First-principles data

Formula	Space group	Case	observed	Theory	Remark	Result
Sr2CuO2Br2	I4/mmm	-	volume = 19.50 Å³/atom (diffraction)	DFT (PBE)	-	average volume per atom 22.4 A^3/atom
alpha-GeSe	Pnma	-	volume = 22.57 Å³/atom (diffraction)	DFT (r2SCAN)	-	average volume per atom 24.8 A^3/atom
h-YInO3	-	-	-	PBE0	-	ε_inf 3.77
FeB-type TiSi	-	-	-	PET-MAD (a learned potential that was trained on r²SCAN), at its own relaxed structure and not DFT's	-	average volume per atom 14.8 A^3/atom
cadmoindite (CdIn2S4)	-	-	volume = 22.48 Å³/atom (diffraction)	vdW-DF2	-	average volume per atom 25.7 A^3/atom
Ca4GdO(BO3)3	Cm	-	size of the birefringence = 0.035 (single crystal, at 532 nm)	HSE06+D3	of the electrons alone, at long wavelengths	refractive index 1.71; linear birefringence 0.0345
Na2B8O13	P21/c	-	volume = 10.60 Å³/atom (diffraction)	vdW-DF3-opt2	-	average volume per atom 10.3 A^3/atom
ThSi	Pnma	-	volume = 24.08 Å³/atom (diffraction)	LAK	-	average volume per atom 25.0 A^3/atom
dimorphite (As4S3)	-	-	volume = 26.28 Å³/atom (diffraction)	r²SCAN+rVV10	-	average volume per atom 26.5 A^3/atom
C15 TaV2	Fd-3m	-	volume = 15.29 Å³/atom (diffraction)	r²SCAN0	-	average volume per atom 15.3 A^3/atom
Ba3Sr2Ti5O15	C2/m	-	-	DFT (PBEsol)	-	cell length a 16.705 angstrom; cell parameter along the b axis 5.573 angstrom; c-axis length 6.826 angstrom
rock salt NiO	-	-	highest zone-centre phonon = 399 cm⁻¹ (at room temperature, by infrared reflectivity, on a single crystal)	B3LYP	without LO-TO splitting	highest Γ-point phonon frequency 348 cm^-1
alpha-MnS	Fm-3m	-	-	B3LYP	in its own antiferromagnetic order	magnetization M 0.00 μ_B/atom
rock salt EuS	Fm-3m	-	bulk modulus = 61 GPa (298 K)	AM05	-	compression modulus 58 GPa
KEuGeS4	P21	-	-	optB88-vdW	-	ΔH_f -1.23 eV per atom
K2Mo2O7	P-1	-	-	r²SCANh	-	calculated direct gap E_g^dir 4.71 eV
CrB-type NiB	-	-	volume = 8.02 Å³/atom (diffraction)	DFT (r2SCAN)	-	average volume per atom 7.9 A^3/atom
orthoferrite SmFeO3	-	-	formation enthalpy = -1355 kJ/mol (298.15 K, solid-state electrochemical cells and DSC)	DFT (r2SCAN)	-	ΔH_f -2.78 eV per atom
Ni2SiO4 spinel	-	-	shear modulus = 106 GPa (spinel, single crystal, 298 K), C11 = 366 GPa (spinel, single crystal, 298 K), C12 = 155 GPa (single crystal, 293 K, Brillouin spectroscopy); Ni2SiO4 (olivine, Pnma): Poisson's ratio = 0.29 (single crystal, 298 K, Hill average of single-crystal constants, Brillouin scattering)	DFT (PBEsol)	-	modulus of elasticity in shear (isotropic) 91.1 GPa; Young's modulus (isotropic average) 240 GPa; isotropic Poisson's ratio 0.319; elastic tensor component C11 356 GPa; elastic tensor component C12 154 GPa; elastic tensor component C13 154 GPa
zinc-blende CuCl	F-43m	-	refractive index = 1.996 (single crystal, at 535 nm, 298 K)	RPBE	of the electrons alone, at long wavelengths	refractive index 2.20; linear birefringence 0.000
full-Heusler Fe2MnSi	-	-	saturation moment per atom = 0.4625 μB (2 K, spontaneous magnetization)	r²SCAN+D3	in its own antiferromagnetic order	magnetization M 0.00 μ_B/atom
zircon-type EuVO4	-	-	-	r²SCAN0	-	calculated direct gap E_g^dir 4.93 eV
columbite-(Mn) (MnNb2O6)	-	-	a = 14.424, b = 5.761, c = 5.084 Å (diffraction, on the paper's own axes)	r²SCANh	-	cell length a 14.411 angstrom; cell parameter along the b axis 5.762 angstrom; c-axis length 5.063 angstrom
olivine Mg2SiO4	-	structure from r2SCAN relaxation	band gap = 8.7 eV (forsterite, 300 K, normal-incidence specular reflectance)	QSGW with the vertex	-	calculated direct gap E_g^dir 9.48 eV
CaCu5-type LaNi5	P6/mmm	-	bulk modulus = 137.4 GPa (ultrasound)	rev-vdW-DF2	-	compression modulus 144 GPa
Cs2CO3	P21/c	-	volume = 21.21 Å³/atom (diffraction)	revTPSS	-	average volume per atom 22.1 A^3/atom
wolframite-type MgWO4	-	-	volume = 10.98 Å³/atom (diffraction)	revPBE+D3	-	average volume per atom 11.1 A^3/atom
Hf2InC MAX phase	-	-	-	revPBE	-	ΔH_f -0.67 eV per atom
SbO2	Pna21	-	formation enthalpy = -907.5 kJ/mol for Sb2O4 (cervantite, 298.15 K)	HSE06, corrected for spin-orbit coupling	-	ΔH_f -1.32 eV per atom
LuNi	Pnma	-	-	optB86b-vdW	-	cell length a 6.821 angstrom; cell parameter along the b axis 4.050 angstrom; c-axis length 5.284 angstrom
L12 ScPt3	Pm-3m	-	volume = 15.50 Å³/atom (diffraction)	revPBE	-	average volume per atom 16.3 A^3/atom
TlTaS3	Pnma	-	band gap = 0.78 eV (chain structure of edge-sharing double octahedra, powder, optical measurement)	rVV10	-	calculated direct gap E_g^dir 0.53 eV